Crystal, Symmetry, System, Method, Remark, Result, lab value
(10-10) tungsten phosphide surface, "P6_3mc, No. 186", 5.2 Å film, WC, -, mean density of states in a window of roughly ±0.4 eV centred on E_F 0.575 states/eV per atom, -
AlSnN2Br, "I-4m2, No. 119", -, DFT (PBEsol), -, Hill shear modulus 62.55 GPa; Young's modulus (Voigt–Reuss–Hill average) 159.9 GPa; elastic constant C11 182.3 GPa; elastic constant C12 69.65 GPa; elastic constant C13 85.57 GPa, -
YScIn2N4, Pm, "C substituting for N (site 5 of 8), 6.25% C", HSE06 hybrid DFT, -, theoretical largest spacing between adjacent energy levels near the Fermi level 1.268 eV; theoretical highest occupied to lowest unoccupied eigenvalue gap 0.000 eV; cell spin magnetic moment 1 μ_B; maximum local spin moment 0.282 μ_B, -
(001) germanium surface, -, "7.1 Å film, hydrogen-capped", r2SCAN+rVV10, -, electron affinity (EA) 3.3 eV, -
ordered Ga0.5Al0.5As, "P3m1, No. 156", "neutral vacant As site (Va_As) (next to 1 Al and 3 Ga), under +2.4% of biaxial strain in the (0001) plane, 32-atom cell", PBEsol+D3, -, theoretical highest occupied to lowest unoccupied eigenvalue gap 0.000 eV, -
(11-20) ordered Ga0.5Al0.5BN2 surface, "P3m1, No. 156", 7.2 Å film, HSE06@PBE, -, ionization energy 5.9 eV, -
SnSi3Ge4, P-43m, -, SevenNet-0 (machine-learned potential), -, mean atomic volume 23 Å³ per atom, -
(010) TaV2W3 surface, "Cmmm, No. 65", 8.9 Å film, PET-OMat-S (machine-learned potential), -, surface energy γ 2.8 J/m^2, -
InAl5N6, "R3, No. 146", -, DFT (PBEsol), -, mean atomic volume 11 Å³ per atom, -
MoReS4, "Cm, No. 8", "isolated sheet, 2 layers", DFT-LDA, -, workfunction 4.7 eV, -
B2NP, "P3m1, No. 156", "Si atom occupying a P lattice site (Si_P), 1 in 9", PET-MAD-S 1.6 (machine-learned potential), -, substitutional energy 2.3 eV, -
TiTaAl4, Amm2, "W substituting for Ta, 1 in 6", r2SCAN meta-GGA, -, mean density of states in a window of roughly ±0.4 eV centred on E_F 0.419 states/eV per atom, -
ScNbSiGe, Pmc21, "(010) surface, 10.4 Å film", DFT (PBEsol), -, avg. NN distance r_NN 2.560 Å; film thickness (nucleus to nucleus) 9.522 Å; minimum interatomic distance 2.483 Å, -
(110) ordered TiGa0.5Al0.5 surface, "Pmmm, No. 47", 6.9 Å film, RPBE, -, mean density of states in a window of roughly ±0.2 eV centred on E_F 1.164 states/eV per atom, -
Co2Al, P-3m1, "(11-20) surface, 5.9 Å film", r2SCAN meta-GGA, -, mean density of states in a window of roughly ±0.2 eV centred on E_F 0.654 states/eV per atom; spin polarization ratio near the Fermi energy -43.59 %; maximum local spin moment 2.105 μ_B, -
ZnIn2TeSe3, "Cm, No. 8", -, PBE+D3(BJ), -, hole conductivity effective mass (directional harmonic mean) 0.190 m0; mixing energy relative to ZnIn2Se4 and ZnIn2Te4 in the I-42m structure 7.180 meV/atom, -
SiGe2N4, "P2_1/m, No. 11", "neutral vacant N site (Va_N) (site 4 of 4), 28-atom cell, from the pure elements", DFT (PBE), doubtful: it includes the strain energy of another functional's geometry, energy of formation 2.3 eV, -
Ta2O5, Cmmm, "(010) surface, 6.6 Å film", BLYP, -, ionization energy 5.2 eV, -
β-Ga2Se3, Cc, "(010) surface, 18.0 Å film", BLYP, doubtful: it includes the strain energy of another functional's geometry, surface energy γ 0.2 J/m^2, -
Mo2SeTe3, P3m1, "Bi substituting for Mo (next to 6 Te), under -2.25% of biaxial strain in the (0001) plane, 1 in 8", rev-vdW-DF2, doubtful, cell spin magnetic moment 0.315 μ_B; maximum local spin moment 0.071 μ_B, -
(100) CuMgS2 surface, "C2/m, No. 12", 10.0 Å film, MACE-MPA-0 (machine-learned potential), -, surface energy γ 0.3 J/m^2, -
(110) MoReS2Te2 surface, "Imm2, No. 44", 5.1 Å film, DFT (PBE), -, mean density of states in a window of roughly ±0.2 eV centred on E_F 0.396 states/eV per atom, -
(001) zinc selenate surface, "P2/c, No. 13", 9.6 Å film, HSE06@PBE, "doubtful: the cells may differ in a second way, such as a distortion that only some of them made, so their differences needn't come from the stated change", theoretical energy band gap 4.7 eV, -
(001) Li4RhH4 surface, "I4/m, No. 87", 6.0 Å film, revPBE, -, workfunction 2.9 eV, -
(11-20) RhCo surface, "P-6m2, No. 187", 7.9 Å film, DFT (PBEsol), -, magnetization M 1.3 μB per atom, -
SrCaOsH6, "F-43m, No. 216", "Re atom occupying an Os lattice site (Re_Os), 1 in 4", DFT-LDA, -, cell spin magnetic moment 1 μ_B; maximum local spin moment 0.289 μ_B, -
CrNbS4, -, sheet, DFT (PBEsol), -, theoretical energy band gap 0.0 eV, -
Nb8C3N3, "C222, No. 21", -, PET-OMAD-S (machine-learned potential), -, aggregate shear-wave velocity V_S 4.056 km s⁻¹; Debye characteristic temperature from elastic data 587.2 K, -
ordered Mg0.5Zn0.5Ga2O4, "F-43m, No. 216", -, DFT (PBEsol), -, lattice parameter a 8.358 Å, -
ordered WSe1.25Te0.75, "P3m1, No. 156", "Sb atom occupying a Se lattice site (Sb_Se) (site 3 of 5), 1 in 15", HSE06 hybrid DFT, -, theoretical largest spacing between adjacent energy levels near the Fermi level 0.780 eV; theoretical highest occupied to lowest unoccupied eigenvalue gap 0.000 eV, -
cubic antiperovskite Ca3GeO, -, -, DFT (PBEsol), -, mean atomic volume 20 Å³ per atom, volume = 21.14 Å³/atom (diffraction)
Ge2Sc2SeTe4, Cm, "(010) surface, 11.5 Å film", PET-OMat-S (machine-learned potential), -, surface energy γ 0.1 J/m^2, -